First-principles data

Calculations on RbKNa4H6 (space group C2/m) with r2SCAN meta-GGA yield a low-frequency dielectric constant of 10.
Calculations on cubic HfAg<sub>3</sub>NaS<sub>4</sub> (space group P-43m, cubic) with r2SCAN meta-GGA yield a mean atomic volume of 25 Å3/atom.
With optB88-vdW, we obtain for CaCu5Si (space group P4/mmm) a density of electronic states g(E) within roughly 0.2 eV on either side of the Fermi level of 0.267 states/eV per atom.
With r²SCAN-L, we obtain for damiaoite (In<sub>2</sub>Pt) a density of electronic states g(E) within roughly 0.2 eV on either side of the Fermi level of 0.388 states/eV per atom and a mean magnitude of the group velocity on the Fermi surface of 11.23 10⁵ m/s.
Calculations on rhombohedral TiLi<sub>2</sub>I<sub>6</sub> (space group R-3, rhombohedral) with DFT-LDA yield a c<sub>13</sub> of 11.23 GPa, a c<sub>33</sub> of 37.12 GPa, a c<sub>44</sub> of 11.40 GPa and a Poisson's ratio (Voigt–Reuss–Hill average) of 0.248.
Calculations on HgZn4Te4S (space group I-4) with DFT (PBEsol) (remark: doubtful) yield a low-frequency dielectric constant of 13.
With PET-OMat-S (machine-learned potential), we obtain for monoclinic BiSc<sub>6</sub>As<sub>2</sub>Se<sub>3</sub> (space group C2/m, monoclinic) a VRH shear modulus G of 43.25 GPa, an E<sub>VRH</sub> of 109.1 GPa, a Poisson's ratio (Voigt–Reuss–Hill average) of 0.261, a polycrystalline longitudinal sound velocity of 4.926 km/s, a polycrystalline shear wave velocity of 2.802 km/s and a Θ<sub>D</sub> (elastic) of 332.3 K.
Calculations on ZrPd2Au (space group I4/mmm) with DFT (PBEsol) yield an electrical resistivity at 300 K of 10 micro-ohm cm.
Experiment gives SiC (P3m1) a volume of 10.34 Å³/atom (diffraction). Calculations on 10H-silicon carbide (space group P3m1, trigonal) with MEAM (force field) yield a mean atomic volume of 10 Å3/atom.
With optB88-vdW, we obtain for trigonal Pt<sub>2</sub>TiS<sub>2</sub>Se<sub>4</sub> (space group P3m1, trigonal) (-1.5% biaxial strain in the (0001) plane) a density of electronic states g(E) within roughly 0.2 eV on either side of the Fermi level of 0.220 states/eV per atom.
With DFT (PBEsol), we obtain for rhombohedral W<sub>3</sub>V<sub>2</sub>Hf<sub>2</sub> (space group R-3m, rhombohedral) a bulk modulus B<sub>0</sub> of 209 GPa.
With AK13, we obtain for SrAl2Ge2O8 (space group P-3) an electron band mass of 0.66 mₑ.